First-principles data

compound & space group & case & method & remark & result & observed \\
\hline
Ne & P63/mmc, no. 194 & at 1.5 GPa & rSCAN & - & calculated band gap Eg 13.41 eV & Ne (solid, Fm-3m) at ambient pressure: band gap 21.58 eV \\
KRb2As & P63/mmc, no. 194 & +0.5% isotropic strain within the (0001) plane & hybrid DFT (HSE06) & - & V/N 41.5 Å^3/atom & - \\
VZrHfS6 & R3, no. 146 & - & r²SCAN+D3(BJ) & - & DOS within ~0.2 eV of EF 0.521 states/eV per atom; spin polarization around the Fermi energy 97.73 %; maximum site-projected spin moment 1.218 μ_B & - \\
IrHfSi5 & P4/mmm, no. 123 & - & DFT (PBEsol) & - & DOS within ~0.2 eV of EF 0.572 states/eV per atom & - \\
FeAsSe & P21/c, no. 14 & - & DFT (r2SCAN) & - & directional harmonic mean hole mass ⟨1/mh*⟩⁻¹ 2.037 m_e & - \\
NiHfSr2O6 & P4/mmm, no. 123 & -2.25% isotropic strain within the (110) plane & DFT (r2SCAN) & - & maximum site-projected spin moment 0.587 μ_B; half-trace of the in-plane stress tensor (compression negative) -7.979 GPa & - \\
Cd5OTe4 & I-4m2 & -3.6% uniaxial strain along [001], other dimensions held & DFT (PBEsol) & - & me* 0.05 m_e & - \\
AgH2OCl & Pmma, no. 51 & +2% isotropic strain within the (001) plane & r²SCAN+D4 & doubtful & directional harmonic mean hole mass ⟨1/mh*⟩⁻¹ 1.054 m_e & - \\
sulvanite VCu3S4 & P-43m, no. 215 & - & PBEsol+DMFT & - & largest long-lived d-shell local moment in the paramagnetic state 0.000 μ_B; highest instantaneous on-site magnetic moment of the d electrons 1.726 μ_B & - \\
NiMnPd6S8 & P2/m, no. 10 & - & DFT (r2SCAN) & - & V/N 17.2 Å^3/atom & - \\
AgGaSe2 & P3m1 & on the lattice of AgGaS2 & hybrid DFT (HSE06) & - & calculated band gap Eg 0.75 eV & unstrained AgGaSe2 (I-42d): band gap 1.76 eV (powder, room-temperature reflectance) \\
NbW2S3Te3 & Cm & +1.2% biaxial strain in the (100) plane & optB88-vdW & - & calculated band gap Eg 0.00 eV & - \\
Ni2Pt2Co3Pd3 & P4mm, no. 99 & - & PBEsol+DMFT & - & largest long-lived d-shell local moment in the paramagnetic state 1.815 μ_B; highest instantaneous on-site magnetic moment of the d electrons 1.957 μ_B & - \\
AuSnBi & Cm & on the lattice of InSnBi & DFT (r2SCAN) & doubtful: a control may not isolate what it is meant to, or may not be quite as described & DOS within ~0.2 eV of EF 0.455 states/eV per atom; average vF 8.921 10⁵ m/s & - \\
Sr2SOCl2 & C2 & - & HSE06+D3 & - & V/N 24.6 Å^3/atom & - \\
MnLaSb2 & P4/nmm, no. 129 & - & PBEsol+DMFT & - & largest long-lived d-shell local moment in the paramagnetic state 4.627 μ_B; highest instantaneous on-site magnetic moment of the d electrons 4.673 μ_B & - \\
Zn4O3Te & I-42m & - & DFT (PBEsol) & - & enthalpy of formation -1.03 eV/atom & - \\
Sn2SeTe & Cm, no. 8 & - & rev-vdW-DF2 & - & elastic Debye temperature θD 175.9 K & - \\
Bi2K3Cs3 & P3m1, no. 156 & - & hybrid DFT (HSE06) & - & density 3.716 g/cm³; mean nearest-neighbor separation 3.794 Å; lattice constant a 6.347 Å; c 11.96 Å; mean distance between the K site and its first-shell neighbors 4.037 Å & - \\
IrBaK2O5 & Immm, no. 71 & -0.5% isotropic strain within the (001) plane & DFT (r2SCAN) & - & DOS within ~0.2 eV of EF 0.662 states/eV per atom; strain-induced change in total energy 0.696 meV/atom; half-trace of the in-plane stress tensor (compression negative) -1.144 GPa & - \\
TiHf3C2Te2 & P-3m1, no. 164 & - & DFT (r2SCAN) & - & enthalpy of formation -0.95 eV/atom & - \\
CdCN2 & R-3m, no. 166 & -2.4% (0001) biaxial strain, out-of-plane dimension fixed & hybrid DFT (HSE06) & - & calculated band gap Eg 3.68 eV & - \\
B6P3NSb2 & P3m1, no. 156 & - & DFT (r2SCAN) & - & DOS within ~0.4 eV of EF 0.102 states/eV per atom & - \\
Sr12Si3GeO4 & Pm & +3% uniaxial strain along [001] & CAM-B3LYP & - & calculated smallest direct gap 3.301 eV & - \\